Cd5ZnO6 [P-4m2] was studied in SevenNet-l3i5 (machine-learned potential), where its volume equals 19.9 Å³ per atom. Within AM05, the strontium platinum arsenide SrPtAs [P6₃/mmc, #194] is found to have a volume of 23.3 Å³ per atom. Zr₅VC₂N₄ [P6̄m2, #187] was studied in DFT (r2SCAN), where its volume equals 11.8 Å³ per atom. Within DFT-PBEsol, BeHg₃Se₂Te₂ [Cmm2, #35] is found to have a volume of 28.2 Å³ per atom. Within DFT (r2SCAN), the lithium potassium bismuth chloride LiK₂BiCl₆ [R3, #146] is found to have a volume of 27.8 Å³ per atom. Within hybrid DFT (HSE06), In2Ga3NAs4 [R3m] is found to have a volume of 22.3 Å³ per atom. Within HISS+SOC, Zn2Ge2P3Sb [C2] is found to have a volume of 21.6 Å³ per atom. Within MACE-MPA-0 (machine-learned potential), YAg5As [P4/mmm] is found to have a volume of 20.9 Å³ per atom. the hafnium zirconium titanium telluride HfZrTiTe₆ [P312, #149] was studied in rVV10, where its volume equals 30.3 Å³ per atom. Within DFT (r2SCAN), LuSb2O4Cl [P4/mmm] (+0.8% biaxial strain in the (100) plane) is found to have a volume of 15.5 Å³ per atom. rhombohedral ScCuO₂ (+1% (112̄0) biaxial strain) was studied in optB88-vdW, where its volume equals 13.1 Å³ per atom. Measurements on unstrained ScCuO2 (R-3m) find a volume of 12.75 Å³/atom (diffraction). Ti4RhCu [P4/mmm] was studied in DFT (r2SCAN), where its volume equals 15.3 Å³ per atom. Within rMS-RPBEl, the silver palladium phosphide AgPdP [F4̄3m, #216] is found to have a volume of 16.6 Å³ per atom. ScCo₄Zn intermetallic [F4̄3m, #216] (uniaxial strain ε = +4.5% along [111]) was studied in DFT (r2SCAN), where its volume equals 13.1 Å³ per atom. monoclinic Ga₂O₃ (+1% (001) biaxial strain) was studied in DFT (r2SCAN), where its volume equals 10.7 Å³ per atom. As measured, unstrained Ga2O3 (C2/m) has a volume of 10.44 Å³/atom (273 K, diffraction). Al₅N₂SbP₂ [Cm, #8] was studied in SCAN+rVV10, where its volume equals 16.7 Å³ per atom.